| formula | space group | method | remark | net moment [μB/atom] | observed |
|---|---|---|---|---|---|
| TiSi2N4 | Fd-3m | r²SCAN | - | 0.0 | - |
| NiFeLa2Si2 | Pccm | r²SCAN | - | 0.0 | - |
| InWBa3P4 | C2/c | r²SCAN | - | 0.0 | - |
| TiEuPrO4 | Pccn | r²SCAN+U | 4f moments left out; the magnetic order is undecided | 0.0 | - |
| SnGaTi | P2 | r²SCAN | - | 0.0 | - |
| SnGa4AgSb3 | P-43m | r²SCAN+rVV10 | - | 0.0 | - |
| TcTe2O6 | Pmmn | r²SCAN | - | 0.0 | - |
| potassium trichloridocuprate(II) | Ibam | r²SCAN+U | - | 0.0 | - |
| PtAu2MoO6 | P21/m | r²SCAN | - | 0.0 | - |
| MnCo2SiO6 | P2_1/c | r²SCAN+U | the magnetic order is undecided | 0.0 | - |
| L12 Pd3Sn | Pm-3m | r²SCAN | - | 0.0 | - |
| SrK2Si4 | Ima2 | r²SCAN | - | 0.0 | - |
| AlB | Im-3 | r²SCAN | - | 0.0 | - |
| Al2MgSiN4 | Pmn2_1 | HSE06 | - | 0.0 | - |
| A-site-ordered perovskite Co2LaBaO6 | P4/mmm | r²SCAN | - | 0.5 | saturation moment per atom 0.3 μB (5 K, SQUID magnetometry) |
| In2Ag5La | R-3m | r²SCAN | - | 0.0 | - |
| CoNi5LiO8 | Immm | r²SCAN+U | - | 0.0 | - |
| Ga2ZnSrS5 | P2_12_12_1 | r²SCAN | - | 0.0 | - |
| Pd5Ni3Te | C2/m | r²SCAN | the magnetic order is undecided | 0.3 | - |
| MgSnSb2 | P-42c | r²SCAN+rVV10 | - | 0.0 | - |
| MoAl3Si2O10 | Pm | r²SCAN | - | 0.0 | - |
| Cs3Cu2Br9 | R-3c | r²SCAN | - | 0.0 | - |
| FePdF4 | P-3 | r²SCAN+U | - | 0.3 | - |
| SnPtO | P2_1/c | r²SCAN+rVV10 | - | 0.0 | - |
| Zr2InSiN5 | Cm | r²SCAN | - | 0.0 | - |
| Mn2Y2O5 | Cmcm | r²SCAN+U | - | 0.0 | - |
| Ag3V4Ba3 | Cmcm | r²SCAN | - | 0.0 | - |
| GaFe2Ti5C5 | P4/mmm | PBEsol | - | 0.0 | - |
| NbCr2O6 | P4_2/mnm | r²SCAN+U | - | 0.6 | - |
| Sn2ScSbS6 | P2_1 | HSE06+D3 | - | 0.0 | - |
| BeP2S6 | I-42d | r²SCAN | - | 0.0 | - |
| WBa2PN5 | P2_1 | r²SCAN | - | 0.0 | - |